First-principles data

HSE06 gives PbMg2O4 in P4_122, #91 a theoretical least direct gap of 3.05 eV, a theoretical band gap with spin-orbit coupling of 3.05 eV, a density of 6.24 g/cm³ and an energy above competing phases of 24 meV/atom. PBEsol gives a (20-21)-oriented surface of Mo2Tc2C3 in P6_3/mmc, #194 a work function of 4.94 eV. HSE06 predicts that Zn4(O2)(SeO4)3 in I-4, #82 has a formation energy of -0.88 eV per atom. r²SCAN+rVV10 gives the (011) surface of NiCrO4 in Cmcm a semilocal ionisation energy of 7.57 eV and a semilocal electron affinity of 5.91 eV. r²SCAN+U gives BeNiP2O7 in C2, #5 a volume of 9.7 Å³ per atom. PBEsol predicts that rock-salt GeSe in Fm-3m has a formation energy of -0.24 eV per atom. Experimentally, GeSe (Pnma) has a formation enthalpy of -50.3 kJ/mol (298.15 K). r²SCAN predicts that a (01-11)-oriented surface of Ba2Pt3Ag8Cd6 in R-3m, #166 has a surface energy of 0.81 J/m². r²SCAN predicts that SrCdHf2O6 in Pmc2_1, #26 has a formation energy of -3.19 eV per atom. HSE06 gives h-gallium monotelluride a theoretical least direct gap of 1.58 eV and a theoretical band gap with spin-orbit coupling of 1.04 eV. As measured, GaTe (P63/mmc) has a smallest direct gap of 1.45 eV (film, optical transmission). G0W0 with spin-orbit coupling predicts that PbSb2O6 in P-31m has a theoretical band gap of 3.88 eV. Measurements on it find a band gap of 3.54 eV (powder, UV-vis diffuse reflectance). r²SCAN gives the (101) surface of Sc5NSe5 in C2/m (remark: on (101), with the saddle 0.24 eV below the gas) a barrier to splitting gaseous NH3 in r2SCAN of 0.00 eV. r²SCAN predicts that LaNiSi in I4_1md, #109 has a theoretical band gap of 0.00 eV. Measurements on it find a band gap of 0 eV (a metal, no gap).